DFT results

When CsCl (Pm-3m) is measured, the volume is 34.84 Å³/atom (diffraction).
Task: estimate the PET-OMat-S (machine-learned potential) result for cesium chloride (CsCl) (Pm-3m).
Answer: cell volume per atom 37.3 Å3/atom

Task: estimate the PBEsol+D3(BJ) result for the (010) surface of copper germanium selenide (Cu2GeSe3) (Cc) (film thickness 17.9 Å).
Answer: E_vac − E_CBM 4.67 eV

Task: estimate the PW91 result for a (11-20) film of ZrWC2 (about 9 Å thick (on the ordered crystal's own axes), with Mo for the outermost W).
Answer: workfunction 3.71 eV

Q: What does DFT-PBEsol give for a neutral N vacancy (site 1 of 6) in InGaN2 (P3m1) (36-atom simulation cell)?
A: The average outward movement of the atoms coordinating the defect site is -0.096 Å and the maximum atomic displacement in the host lattice is 0.161 Å.

Task: estimate the HSE06@PBE result for a sheet of Sn2Pt2Se7S (remark: doubtful: the reference from which the result counts may be unsound).
Answer: valence band maximum below the vacuum level 5.82 eV

Task: estimate the DFT-PBEsol result for a Cd atom occupying a Cu lattice site in Au3Cu (P4/mmm) (sublattice concentration 1/8).
Answer: substitution energy E_sub -0.02 eV

Task: estimate the DFT-PBEsol result for SrCaN (P2/m).
Answer: cell volume per atom 26.0 Å3/atom

Task: estimate the DFT-PBEsol result for a neutral K vacancy in K2Se (I4/mmm) (under +1.5% of biaxial strain in the (001) plane, 24-atom cell).
Answer: net spin magnetic moment per cell 1 μ_B and maximum spin magnetic moment on a single atom 0.107 μ_B

Q: What does DFT-PBE give for HgGeSb2 (R3m)?
A: The density of states within about 0.4 eV of the Fermi energy is 0.346 states/eV per atom.

Task: estimate the MACE-MPA-0 (machine-learned potential) result for a C atom occupying a N lattice site (next to 2 Hf and 4 Zr) in HfZr4N5 (I4/m) (sublattice concentration 1/20).
Answer: substitution energy E_sub 1.24 eV

In the lab, TiSi2 (Fddd) shows a work function of 3.95 eV.
Task: estimate the DFT (LDA) result for a (001)-oriented C54 titanium disilicide surface (Fddd) (film thickness 8.6 Å).
Answer: workfunction 3.94 eV

Task: estimate the DFT-PBE result for a (010)-oriented TaVO4 surface (Cmmm) (film thickness 13.5 Å).
Answer: surface energy 0.47 J/m2